PBEsol predicts that MnFePtNi9 (Amm2) (+2.4% biaxial strain in the (001) plane, other dimensions held) has a computed band gap E_g of 0.00 eV.
WC predicts that an ultrathin sheet of niobium(IV) selenide (+3% uniaxial strain along a shortest lattice vector, other dimensions held) has a computed band gap E_g of 0.00 eV.
r²SCAN+rVV10 predicts that intermetallic Zr2Ta (P3m1) has a computed band gap E_g of 0.00 eV.
optB86b-vdW predicts that MgGe2TiO5 (P3m1) (at 0.5 GPa) (remark: doubtful: the gap is so narrow that the bands may be crossed or inverted) has a computed band gap E_g of 0.09 eV.
PBE gives scandium aluminum nitride (ScAlN2) (P3m1) a computed band gap E_g of 3.16 eV.
HSE06@PBE gives zinc cadmium oxide (Zn2CdO3) (Cmc2_1) (+2% biaxial strain in the (001) plane) a computed band gap E_g of 1.83 eV.
HSE06@PBE predicts that lithium lutetium aluminum selenide (LiLu4AlSe8) (F-43m) (-2.4% biaxial strain in the (110) plane) has a computed band gap E_g of 1.30 eV.
optB88-vdW gives intermetallic CaAu2Cd (Fm-3m) (on the lattice of CaPd2Cd) a computed band gap E_g of 0.00 eV.
HSE06@PBE gives β-tritin tetranitride a computed band gap E_g of 1.30 eV. Experimentally, Sn3N4 (γ, spinel, Fd-3m) has a band gap of 1.55 eV.
PBE gives rock-salt caesium fluoride a computed band gap E_g of 5.29 eV. When it is measured, the band gap is 9.9 eV (rocksalt).
PBE+D3(BJ) gives titanium disulphide (P-3m1) (+1% biaxial strain in the (0001) plane) a computed band gap E_g of 0.00 eV. When unstrained TiS2 (C6 (CdI2 type), P-3m1) is measured, the optical gap is 0.7 eV (298 K, near-stoichiometric, slightly Ti-rich).
HSE06@PBE predicts that Cs2LiLuCl6 (Fm-3m) has a computed band gap E_g of 6.88 eV.
WC gives Ba2ZrTiO6 (Pmm2) a computed band gap E_g of 2.29 eV. Experimentally, Ba2ZrTiO6 (alloy, Pm-3m) has a band gap of 3.3 eV (diffuse reflectance).
PBEsol gives cobalt disulphide (Pa-3) (spins alternating (001) planes) a computed band gap E_g of 0.00 eV. When CoS2 (Pa-3) is measured, the band gap is 0 eV (a metal, no gap).
HSEsol predicts that an ultrathin sheet of germanium(II) selenide has a computed band gap E_g of 1.22 eV.
PBE gives bismuth ruthenium titanium oxide (BiRuTi2O6) (R3) a computed band gap E_g of 0.00 eV.
HSE06 gives GeCO4 (F-43m) a computed band gap E_g of 4.92 eV.
HSE06 gives MoSSe (P63mc) a computed band gap E_g of 1.19 eV. When MoSSe (P3m1) is measured, the optical gap is 1.78 eV (film, 1 layer, 0 K, photoluminescence of the neutral exciton).
LDA gives zirconium molybdenum nitride (ZrMo2N3) (P6_322) (+1.2% biaxial strain in the (11-20) plane) a computed band gap E_g of 0.00 eV.
PBE0 gives yttrium lead tantalum oxide (YPb2TaO6) (Amm2) (+4.5% uniaxial strain along [010], other dimensions held) a computed band gap E_g of 4.60 eV.
revTPSS gives LiYSe2 (R-3m) a computed band gap E_g of 1.49 eV.
PBEsol predicts that an ultrathin sheet of Fe2SbPSe6 has a computed band gap E_g of 0.00 eV.
GW (G₀W₀@PBE) predicts that yttrium aluminum nitride (YAl5N6) (P-3m1) has a computed band gap E_g of 1.17 eV.
HSEsol predicts that an ultrathin sheet of rubidium iodide has a computed band gap E_g of 4.97 eV.
r²SCAN+rVV10 gives TaMoS2Se2 (P-6m2) (-3% biaxial strain in the (0001) plane) a computed band gap E_g of 0.00 eV.
rev-vdW-DF2 gives cadmium zinc fluoride (Cd2ZnF6) (Immm) (at 3 GPa) a computed band gap E_g of 2.99 eV.
PBE0 gives P-aurous bromide a computed band gap E_g of 2.91 eV.
r2SCAN predicts that CdAl4As4S (R3m) has a computed band gap E_g of 1.96 eV.
HSE06@PBE gives W2SSe3 (P3m1) a computed band gap E_g of 1.22 eV.
HSE06@PBE gives KIF4 (I4/mcm) a computed band gap E_g of 4.44 eV.
r²SCAN+rVV10 gives 2H-cadmium diiodide a computed band gap E_g of 2.77 eV. In the lab, it shows a band gap of 3.48 eV (an indirect gap, at 77 K, by optical absorption, on a single crystal).
LDA gives Zr3Ge3N8 (R3) (-2% biaxial strain in the (0001) plane) a computed band gap E_g of 2.30 eV.